## AlSbO4 (Cmmm), temperature: 300, grain: 20
r²SCAN results
lattice thermal conductivity along the most conductive direction at 300 K (BTE, r2SCAN): 58.38 W m-1 K-1
κL (avg., isotopically pure, 300 K, r2SCAN-BTE): 44.38 W m-1 K-1
four-phonon scattering fraction for heat-carrying modes at 300 K from the Boltzmann transport equation with r2SCAN: 2.6 %
phonon MFP at 50% of cumulative κL at 300 K from the Boltzmann transport equation with r2SCAN: 72.6 nm
lattice thermal conductivity along the a axis at 300 K from the Boltzmann transport equation with r2SCAN: 27.70 W m-1 K-1
κL along b at 300 K (r2SCAN, phonon BTE): 45.63 W m-1 K-1

## BiSiTe3 (R-3), temperature: 300
r2SCAN+rVV10 results
lattice thermal conductivity along the most conductive direction at 300 K (BTE, r2SCAN): 2.75 W m-1 K-1
κL (avg., isotopically pure, 300 K, r2SCAN-BTE): 2.10 W m-1 K-1
four-phonon scattering fraction for heat-carrying modes at 300 K from the Boltzmann transport equation with r2SCAN: 7.1 %
phonon MFP at 50% of cumulative κL at 300 K from the Boltzmann transport equation with r2SCAN: 51.5 nm
lattice thermal conductivity along the a axis at 300 K from the Boltzmann transport equation with r2SCAN: 2.75 W m-1 K-1
κL along b at 300 K (r2SCAN, phonon BTE): 2.75 W m-1 K-1
expt.: thermal conductivity = 1.01 W/(m K) (polycrystal, 310 K, less the electrons' part)

## π-gadolinium orthoborate (C2/c), temperature: 300
r²SCAN results
remark: without scattering by spins
lattice thermal conductivity along the most conductive direction at 300 K (BTE, r2SCAN): 8.20 W m-1 K-1
κL (avg., isotopically pure, 300 K, r2SCAN-BTE): 7.16 W m-1 K-1
lattice thermal conductivity along the a axis at 300 K from the Boltzmann transport equation with r2SCAN: 6.54 W m-1 K-1
κL along b at 300 K (r2SCAN, phonon BTE): 6.60 W m-1 K-1
c-axis phonon thermal conductivity κph at T = 300 K (Boltzmann transport equation, r²SCAN meta-GGA): 7.68 W m-1 K-1

## Al2GeSe (I-42d), temperature: 300
r²SCAN results
lattice thermal conductivity along the most conductive direction at 300 K (BTE, r2SCAN): 23.07 W m-1 K-1
κL (avg., isotopically pure, 300 K, r2SCAN-BTE): 24.04 W m-1 K-1
four-phonon scattering fraction for heat-carrying modes at 300 K from the Boltzmann transport equation with r2SCAN: 9.0 %
phonon MFP at 50% of cumulative κL at 300 K from the Boltzmann transport equation with r2SCAN: 233.2 nm
lattice thermal conductivity along the a axis at 300 K from the Boltzmann transport equation with r2SCAN: 23.07 W m-1 K-1
κL along b at 300 K (r2SCAN, phonon BTE): 23.07 W m-1 K-1

## Ga4Na3CsSb16 (Pm), temperature: 300
r2SCAN+rVV10 results
lattice thermal conductivity along the most conductive direction at 300 K (BTE, r2SCAN): 0.99 W m-1 K-1
κL (avg., isotopically pure, 300 K, r2SCAN-BTE): 0.52 W m-1 K-1
four-phonon scattering fraction for heat-carrying modes at 300 K from the Boltzmann transport equation with r2SCAN: 26.6 %
phonon MFP at 50% of cumulative κL at 300 K from the Boltzmann transport equation with r2SCAN: 6.9 nm
lattice thermal conductivity along the a axis at 300 K from the Boltzmann transport equation with r2SCAN: 0.28 W m-1 K-1
κL along b at 300 K (r2SCAN, phonon BTE): 0.99 W m-1 K-1

## Pt4SrAs6 (C2/c)
r²SCAN results
lattice thermal conductivity along the most conductive direction at 300 K (BTE, r2SCAN): 10.07 W m-1 K-1

## TiAlScBeO6 (Pna21)
r²SCAN results
lattice thermal conductivity along the most conductive direction at 300 K (BTE, r2SCAN): 3.24 W m-1 K-1

## Ag5LaBa2Se6 (C2/m)
r2SCAN+rVV10 results
lattice thermal conductivity along the most conductive direction at 300 K (BTE, r2SCAN): 0.64 W m-1 K-1

## Al2SeO6 (P42/mnm), temperature: 300, grain: 20
r²SCAN results
lattice thermal conductivity along the most conductive direction at 300 K (BTE, r2SCAN): 42.11 W m-1 K-1
κL (avg., isotopically pure, 300 K, r2SCAN-BTE): 38.94 W m-1 K-1
four-phonon scattering fraction for heat-carrying modes at 300 K from the Boltzmann transport equation with r2SCAN: 2.2 %
phonon MFP at 50% of cumulative κL at 300 K from the Boltzmann transport equation with r2SCAN: 73.5 nm
lattice thermal conductivity along the a axis at 300 K from the Boltzmann transport equation with r2SCAN: 35.69 W m-1 K-1
κL along b at 300 K (r2SCAN, phonon BTE): 35.69 W m-1 K-1

## In3AuTe5 (P1)
r2SCAN+rVV10 results
lattice thermal conductivity along the most conductive direction at 300 K (BTE, r2SCAN): 0.52 W m-1 K-1

## CdGa4ON4 (Cmc21), temperature: 300
r²SCAN results
lattice thermal conductivity along the most conductive direction at 300 K (BTE, r2SCAN): 41.18 W m-1 K-1
κL (avg., isotopically pure, 300 K, r2SCAN-BTE): 32.78 W m-1 K-1
four-phonon scattering fraction for heat-carrying modes at 300 K from the Boltzmann transport equation with r2SCAN: 7.3 %
phonon MFP at 50% of cumulative κL at 300 K from the Boltzmann transport equation with r2SCAN: 55.5 nm
lattice thermal conductivity along the a axis at 300 K from the Boltzmann transport equation with r2SCAN: 41.18 W m-1 K-1
κL along b at 300 K (r2SCAN, phonon BTE): 13.22 W m-1 K-1

## Ga3Sc2HO6F (P2/m), temperature: 300
r²SCAN results
lattice thermal conductivity along the most conductive direction at 300 K (BTE, r2SCAN): 20.33 W m-1 K-1
κL (avg., isotopically pure, 300 K, r2SCAN-BTE): 10.68 W m-1 K-1
four-phonon scattering fraction for heat-carrying modes at 300 K from the Boltzmann transport equation with r2SCAN: 8.0 %
phonon MFP at 50% of cumulative κL at 300 K from the Boltzmann transport equation with r2SCAN: 76.4 nm
lattice thermal conductivity along the a axis at 300 K from the Boltzmann transport equation with r2SCAN: 7.83 W m-1 K-1
κL along b at 300 K (r2SCAN, phonon BTE): 20.33 W m-1 K-1

## Pt3GeO8 (P2/m), temperature: 300
r²SCAN results
lattice thermal conductivity along the most conductive direction at 300 K (BTE, r2SCAN): 56.33 W m-1 K-1
κL (avg., isotopically pure, 300 K, r2SCAN-BTE): 44.02 W m-1 K-1
four-phonon scattering fraction for heat-carrying modes at 300 K from the Boltzmann transport equation with r2SCAN: 3.0 %
phonon MFP at 50% of cumulative κL at 300 K from the Boltzmann transport equation with r2SCAN: 97.0 nm
lattice thermal conductivity along the a axis at 300 K from the Boltzmann transport equation with r2SCAN: 36.22 W m-1 K-1
κL along b at 300 K (r2SCAN, phonon BTE): 56.33 W m-1 K-1

## MgZn7O8 (Cm)
r²SCAN results
lattice thermal conductivity along the most conductive direction at 300 K (BTE, r2SCAN): 28.33 W m-1 K-1

## In3Ru (P42/mnm)
r²SCAN results
lattice thermal conductivity along the most conductive direction at 300 K (BTE, r2SCAN): 3.99 W m-1 K-1

## MoWTe2S2 (Pmc21), temperature: 300
r2SCAN+rVV10 results
lattice thermal conductivity along the most conductive direction at 300 K (BTE, r2SCAN): 40.34 W m-1 K-1
κL (avg., isotopically pure, 300 K, r2SCAN-BTE): 26.60 W m-1 K-1
four-phonon scattering fraction for heat-carrying modes at 300 K from the Boltzmann transport equation with r2SCAN: 3.0 %
phonon MFP at 50% of cumulative κL at 300 K from the Boltzmann transport equation with r2SCAN: 149.1 nm
lattice thermal conductivity along the a axis at 300 K from the Boltzmann transport equation with r2SCAN: 40.34 W m-1 K-1
κL along b at 300 K (r2SCAN, phonon BTE): 30.55 W m-1 K-1

## thulium oxide iodide (P4/nmm), temperature: 300
r2SCAN+rVV10 results
lattice thermal conductivity along the most conductive direction at 300 K (BTE, r2SCAN): 8.69 W m-1 K-1
κL (avg., isotopically pure, 300 K, r2SCAN-BTE): 6.02 W m-1 K-1
four-phonon scattering fraction for heat-carrying modes at 300 K from the Boltzmann transport equation with r2SCAN: 11.0 %
phonon MFP at 50% of cumulative κL at 300 K from the Boltzmann transport equation with r2SCAN: 13.0 nm
lattice thermal conductivity along the a axis at 300 K from the Boltzmann transport equation with r2SCAN: 8.69 W m-1 K-1
κL along b at 300 K (r2SCAN, phonon BTE): 8.69 W m-1 K-1

## Cd2Hg2GeS6 (Cc), temperature: 300
r2SCAN+rVV10 results
lattice thermal conductivity along the most conductive direction at 300 K (BTE, r2SCAN): 0.71 W m-1 K-1
κL (avg., isotopically pure, 300 K, r2SCAN-BTE): 0.61 W m-1 K-1
four-phonon scattering fraction for heat-carrying modes at 300 K from the Boltzmann transport equation with r2SCAN: 25.5 %
phonon MFP at 50% of cumulative κL at 300 K from the Boltzmann transport equation with r2SCAN: 36.5 nm
lattice thermal conductivity along the a axis at 300 K from the Boltzmann transport equation with r2SCAN: 0.68 W m-1 K-1
κL along b at 300 K (r2SCAN, phonon BTE): 0.47 W m-1 K-1

## MoB3As5 (P3m1), temperature: 300
r²SCAN results
lattice thermal conductivity along the most conductive direction at 300 K (BTE, r2SCAN): 115.54 W m-1 K-1
κL (avg., isotopically pure, 300 K, r2SCAN-BTE): 96.64 W m-1 K-1
four-phonon scattering fraction for heat-carrying modes at 300 K from the Boltzmann transport equation with r2SCAN: 6.0 %
phonon MFP at 50% of cumulative κL at 300 K from the Boltzmann transport equation with r2SCAN: 190.3 nm
lattice thermal conductivity along the a axis at 300 K from the Boltzmann transport equation with r2SCAN: 115.54 W m-1 K-1
κL along b at 300 K (r2SCAN, phonon BTE): 115.54 W m-1 K-1

## MnGe3O8 (Immm), temperature: 300
r²SCAN results
remark: without scattering by spins
lattice thermal conductivity along the most conductive direction at 300 K (BTE, r2SCAN): 50.25 W m-1 K-1
κL (avg., isotopically pure, 300 K, r2SCAN-BTE): 40.68 W m-1 K-1
lattice thermal conductivity along the a axis at 300 K from the Boltzmann transport equation with r2SCAN: 35.09 W m-1 K-1
κL along b at 300 K (r2SCAN, phonon BTE): 31.84 W m-1 K-1
c-axis phonon thermal conductivity κph at T = 300 K (Boltzmann transport equation, r²SCAN meta-GGA): 50.25 W m-1 K-1

## Cd8Te7Se (F-43m)
r2SCAN+rVV10 results
lattice thermal conductivity along the most conductive direction at 300 K (BTE, r2SCAN): 3.76 W m-1 K-1

## SnMgTl2Te4 (I-42m), temperature: 300
r2SCAN+rVV10 results
lattice thermal conductivity along the most conductive direction at 300 K (BTE, r2SCAN): 0.57 W m-1 K-1
κL (avg., isotopically pure, 300 K, r2SCAN-BTE): 0.38 W m-1 K-1
four-phonon scattering fraction for heat-carrying modes at 300 K from the Boltzmann transport equation with r2SCAN: 29.5 %
phonon MFP at 50% of cumulative κL at 300 K from the Boltzmann transport equation with r2SCAN: 4.5 nm
lattice thermal conductivity along the a axis at 300 K from the Boltzmann transport equation with r2SCAN: 0.27 W m-1 K-1
κL along b at 300 K (r2SCAN, phonon BTE): 0.27 W m-1 K-1

## Co2Al4O9 (C2/m)
r²SCAN results
lattice thermal conductivity along the most conductive direction at 300 K (BTE, r2SCAN): 57.53 W m-1 K-1

## CdAsP (I212121), temperature: 300
r²SCAN results
lattice thermal conductivity along the most conductive direction at 300 K (BTE, r2SCAN): 5.54 W m-1 K-1
κL (avg., isotopically pure, 300 K, r2SCAN-BTE): 4.25 W m-1 K-1
four-phonon scattering fraction for heat-carrying modes at 300 K from the Boltzmann transport equation with r2SCAN: 8.0 %
phonon MFP at 50% of cumulative κL at 300 K from the Boltzmann transport equation with r2SCAN: 70.7 nm
lattice thermal conductivity along the a axis at 300 K from the Boltzmann transport equation with r2SCAN: 3.15 W m-1 K-1
κL along b at 300 K (r2SCAN, phonon BTE): 3.93 W m-1 K-1

## Pd2BeS3 (P-4m2), temperature: 300
r²SCAN results
lattice thermal conductivity along the most conductive direction at 300 K (BTE, r2SCAN): 39.22 W m-1 K-1
κL (avg., isotopically pure, 300 K, r2SCAN-BTE): 31.96 W m-1 K-1
four-phonon scattering fraction for heat-carrying modes at 300 K from the Boltzmann transport equation with r2SCAN: 8.9 %
phonon MFP at 50% of cumulative κL at 300 K from the Boltzmann transport equation with r2SCAN: 107.0 nm
lattice thermal conductivity along the a axis at 300 K from the Boltzmann transport equation with r2SCAN: 39.22 W m-1 K-1
κL along b at 300 K (r2SCAN, phonon BTE): 39.22 W m-1 K-1

## LaAl3O6 (C2/m), temperature: 300
r²SCAN results
lattice thermal conductivity along the most conductive direction at 300 K (BTE, r2SCAN): 17.35 W m-1 K-1
κL (avg., isotopically pure, 300 K, r2SCAN-BTE): 15.50 W m-1 K-1
four-phonon scattering fraction for heat-carrying modes at 300 K from the Boltzmann transport equation with r2SCAN: 4.2 %
phonon MFP at 50% of cumulative κL at 300 K from the Boltzmann transport equation with r2SCAN: 18.2 nm
lattice thermal conductivity along the a axis at 300 K from the Boltzmann transport equation with r2SCAN: 17.34 W m-1 K-1
κL along b at 300 K (r2SCAN, phonon BTE): 17.17 W m-1 K-1

## Be2MgS3 (Cmc21), temperature: 300
r²SCAN results
lattice thermal conductivity along the most conductive direction at 300 K (BTE, r2SCAN): 26.42 W m-1 K-1
κL (avg., isotopically pure, 300 K, r2SCAN-BTE): 26.07 W m-1 K-1
four-phonon scattering fraction for heat-carrying modes at 300 K from the Boltzmann transport equation with r2SCAN: 5.4 %
phonon MFP at 50% of cumulative κL at 300 K from the Boltzmann transport equation with r2SCAN: 187.5 nm
lattice thermal conductivity along the a axis at 300 K from the Boltzmann transport equation with r2SCAN: 23.44 W m-1 K-1
κL along b at 300 K (r2SCAN, phonon BTE): 26.25 W m-1 K-1

## LS2 (Aem2)
r²SCAN results
lattice thermal conductivity along the most conductive direction at 300 K (BTE, r2SCAN): 14.50 W m-1 K-1

## Ga3La2KGe5As4O2 (Pm)
r²SCAN results
lattice thermal conductivity along the most conductive direction at 300 K (BTE, r2SCAN): 8.22 W m-1 K-1

## BeSiO3 (Ibam), temperature: 300
r²SCAN results
lattice thermal conductivity along the most conductive direction at 300 K (BTE, r2SCAN): 38.20 W m-1 K-1
κL (avg., isotopically pure, 300 K, r2SCAN-BTE): 31.53 W m-1 K-1
four-phonon scattering fraction for heat-carrying modes at 300 K from the Boltzmann transport equation with r2SCAN: 9.0 %
phonon MFP at 50% of cumulative κL at 300 K from the Boltzmann transport equation with r2SCAN: 96.5 nm
lattice thermal conductivity along the a axis at 300 K from the Boltzmann transport equation with r2SCAN: 38.20 W m-1 K-1
κL along b at 300 K (r2SCAN, phonon BTE): 25.88 W m-1 K-1

## Al2NaGeAs (P3m1), temperature: 300
r2SCAN+rVV10 results
lattice thermal conductivity along the most conductive direction at 300 K (BTE, r2SCAN): 7.70 W m-1 K-1
κL (avg., isotopically pure, 300 K, r2SCAN-BTE): 5.71 W m-1 K-1
four-phonon scattering fraction for heat-carrying modes at 300 K from the Boltzmann transport equation with r2SCAN: 11.8 %
phonon MFP at 50% of cumulative κL at 300 K from the Boltzmann transport equation with r2SCAN: 26.2 nm
lattice thermal conductivity along the a axis at 300 K from the Boltzmann transport equation with r2SCAN: 7.70 W m-1 K-1
κL along b at 300 K (r2SCAN, phonon BTE): 7.70 W m-1 K-1

## Be2Ge2As3P (C2)
r²SCAN results
lattice thermal conductivity along the most conductive direction at 300 K (BTE, r2SCAN): 41.74 W m-1 K-1